low-temperature orthorhombic La2NiO4, P = 10 GPa | HSE (remark: doubtful: the run may have ended in a false, metastable or unconverged electronic or spin state) | largest single-site spin moment (m_max) 0.002 μ_B [measured: La2NiO4 (Cmce) at ambient pressure: ordered moment 1.7 μB (for Ni, roughly, by neutron diffraction)]
FePd3 [Pmmn], spins up-up-down-down | SOGGA | largest single-site spin moment (m_max) 3.207 μ_B | total energy with respect to the ferromagnetically initialised state 97.44 meV per Fe atom [measured: FePd3 (AuCu3 type, Pm-3m): ordered moment 2.73 μB (for Fe, literature value, atomic order possibly incomplete)]
RbCrVCl6 [P312, No. 149] | r²SCAN | largest single-site spin moment (m_max) 3.120 μ_B
C20H16Br4FeS8Se8 [P-1], +0.5% uniaxial strain along [010] | HSE06+D3(BJ) | largest single-site spin moment (m_max) 4.026 μ_B
CoPd7Si2 [I4/mmm, No. 139] | r²SCAN | largest single-site spin moment (m_max) 2.324 μ_B
MnZn3Te4 [R3m, No. 160], 120° spiral magnetic order | LDA+U | largest single-site spin moment (m_max) 4.314 μ_B | energy relative to the ferromagnetically initialized state -9.102 meV per Mn atom
Ba2MnB2O6 [C2/m], spins alternating (110) planes | MS1 | largest single-site spin moment (m_max) 4.570 μ_B | E − E_FM (FM-initialized reference) -11.39 meV per Mn atom
BaIrPtO6 [P312, No. 149] | LAK | largest single-site spin moment (m_max) 1.491 μ_B
FeCN2 [P-6m2] | HSEsol | largest single-site spin moment (m_max) 3.610 μ_B
BaAgCrTe3 [P21/m], spins alternating (010) planes | MS1 | largest single-site spin moment (m_max) 3.174 μ_B
PbFe4As10O22 [P-1], -1% biaxial strain in the (001) plane | r²SCAN+rVV10 (remark: not the ground state) | largest single-site spin moment (m_max) 4.083 μ_B
MoZrTi2O8 [P422], at 4.5 GPa | r²SCAN | largest single-site spin moment (m_max) 1.653 μ_B
Sn2MnTe2F2 [P-4m2] | HSEsol | largest single-site spin moment (m_max) 4.396 μ_B
RhSeSO8 [Cm, No. 8] | r²SCAN0 | largest single-site spin moment (m_max) 0.560 μ_B
Li14Mn2O9 [P-3] | GGA-PBEsol | largest single-site spin moment (m_max) 3.784 μ_B
Sr5Co14C10 [Fmmm, No. 69] | GGA-PBE | largest single-site spin moment (m_max) 0.000 μ_B